Simulation summary

| compound | symmetry | case | theory | result | lab value |
|---|---|---|---|---|---|
| monoclinic H₁₀B₂N₂ | Pc | - | r2SCAN | magnetic moment 0.00 μB/atom | - |
| rhombohedral KCaAsO₄ | R3̄ | - | r2SCAN+rVV10 | density 2.98 g/cm³; energy above competing phases 30 meV/atom; cohesive energy 4.81 eV/atom | - |
| cubic BaSrMgWO₆ | F4̄3m | - | PBEsol | density 6.90 g/cm³; energy above competing phases 11 meV/atom | - |
| hexagonal NaSrP | P6̄2m | (202̄1) face | r2SCAN | surface energy 0.75 J/m2 | - |
| rhombohedral Ba₃Nb₂O₈ | R3̄ | spin-restricted | r2SCAN | volume 17.5 Å³/atom | Ba3Nb2O8 (R-3m): volume 17.29 Å³/atom (diffraction) |
| trigonal TiTaN | P3m1 | - | r2SCAN | elongation of the equilibrium shape 1.12; flatness of the equilibrium shape 1; share of the equilibrium shape on its main form of face 77 %; mean surface energy of the equilibrium shape 2.40 J/m²; formation energy of a 5 nm particle -1.004 eV per atom; sphericity of the equilibrium shape 0.88 | - |
| AgCd8Zn3Te12 | P1 | - | r2SCAN | formation energy -0.50 eV/atom | - |
| monoclinic SrAs₂ | P2₁/m | - | r2SCANh | magnetic moment 0.00 μB/atom | - |
| tetragonal Cs₂HgGeTe₄ | I4̄2m | - | vdW-DF3-opt2 | magnetic moment 0.00 μB/atom | - |
| orthorhombic TiRuO₄ | Cmmm | neutral Va_{O} defect | r2SCAN | change of the net moment by a vacancy 0.01 μB | - |
| forsterite (Mg₂SiO₄) | - | - | r2SCAN | calculated least direct gap 5.66 eV | band gap 8.4 eV (forsterite, single crystal) |
| chalcopyrite AgGaTe₂ | - | - | r2SCAN | electronic permittivity by r2SCAN 9.92 | electronic permittivity 11.86 (chalcopyrite, in the basal plane) |
| orthorhombic AlSn₇O₁₆ | Immm | - | r2SCANh | calculated band gap 0.44 eV | - |
| orthorhombic AgAsS | Pnma | - | QSGW | calculated band gap 0.97 eV | - |
| tetragonal Ba₂CoF₆ | I4/mmm | - | r2SCAN+U (on a learned potential's structures, which DFT didn't relax again where its forces were small, with any size correction from that potential's own relaxations) | migration barrier for F by vacancies in all three directions 0.931 eV | - |
| orthorhombic BaRh₃Si₂ | Imma | - | r2SCAN | magnetic moment 0.00 μB/atom | - |